DFT-r2SCAN gives rock-salt YS in Fm-3m a second-order elastic constant C$_{44}$ of 26.19 GPa. Experimentally, it has a C44 of 30 GPa.

DFT-PBEsol gives InYSr$_{2}$Se$_{5}$ in Cmc2$_{1}$, no. 36 a density of 5.334 g cm⁻³, an average distance from each atom to its closest neighbor of 2.775 Å, an a of 4.148 Å, a b-axis length of 18.08 Å, a c-axis lattice parameter of 12.85 Å and a Sr-site bond length averaged over the 8 nearest neighbours of 3.236 Å.

DFT-r2SCAN predicts that Sn$_{4}$Fe$_{7}$ in P-6m2, no. 187 has an E$_{form}$ of 0.23 eV atom⁻¹.

DFT-PBEsol predicts that B2 thorium monoantimonide (remark: without LO-TO splitting) has a highest-frequency Γ mode without LO–TO splitting of 123 cm-1.

DFT-PBEsol predicts that GeHf$_{2}$N$_{4}$ in P2$_{1}$/m, no. 11 has a static ε$_{r}$ of 14.5.

r2SCAN+D3(BJ) predicts that WSTe in Pm, no. 6 (-1% uniaxial strain parallel to [010]) has a mean atomic volume of 22.2 Å³ per atom.

DFT-PBEsol gives KAlMo2O8 in P-3m1 (at 4.5 GPa) a mean atomic volume of 14.3 Å³ per atom.

DFT (LDA) predicts that GaIn$_{3}$Pt$_{2}$ in P-4m2, no. 115 (+2% uniaxial strain parallel to [100]) has a mean atomic volume of 20.2 Å³ per atom.